Simulation summary

1. orthorhombic WVO5 (space group Pmn2_1), (001) biaxial strain, ε = -2.4%: LAK magnetic moment per atom 0.13 Bohr magnetons per atom
2. CrZrCN (space group P4/mmm): LDA magnetic moment per atom 0.46 Bohr magnetons per atom
3. tetragonal VTaSe5 (space group I4mm): PW91 magnetic moment per atom 0.13 Bohr magnetons per atom
4. tetragonal Ga2Co3Fe3C (space group P4mm), (001) biaxial strain, ε = -1%: PBEsol magnetic moment per atom 0.81 Bohr magnetons per atom
5. orthorhombic VZr2HfN4 (space group Pmm2), constrained to the HfZr2TiN4 lattice: PBEsol magnetic moment per atom 0.15 Bohr magnetons per atom
6. monoclinic Ga3Fe14Y2C2 (space group C2/m): PBE magnetic moment per atom 1.22 Bohr magnetons per atom
7. hexagonal Ag9Ni (space group P-6m2): PBEsol magnetic moment per atom 0.02 Bohr magnetons per atom
8. cubic SnCoNi2 (space group F-43m): PBE (remark: not the ground state) magnetic moment per atom 0.31 Bohr magnetons per atom
9. double perovskite OsCoCa2O6: r2SCAN magnetic moment per atom 0.30 Bohr magnetons per atom [experiment: saturation moment per atom 0.177 μB (powder, 5 K, SQUID hysteresis loop to 5 T)]
10. tetragonal VBiPb2O6 (space group P4/mmm), pressure: 6 GPa: PBEsol (remark: not the ground state) magnetic moment per atom 0.11 Bohr magnetons per atom
11. tetragonal Ni3Pd3CoMn (space group P-4m2), (001) biaxial strain, ε = -2%: PBE magnetic moment per atom 1.10 Bohr magnetons per atom
12. tetragonal Mn6GeSi (space group P4/mmm): PBE (remark: not the ground state) magnetic moment per atom 1.31 Bohr magnetons per atom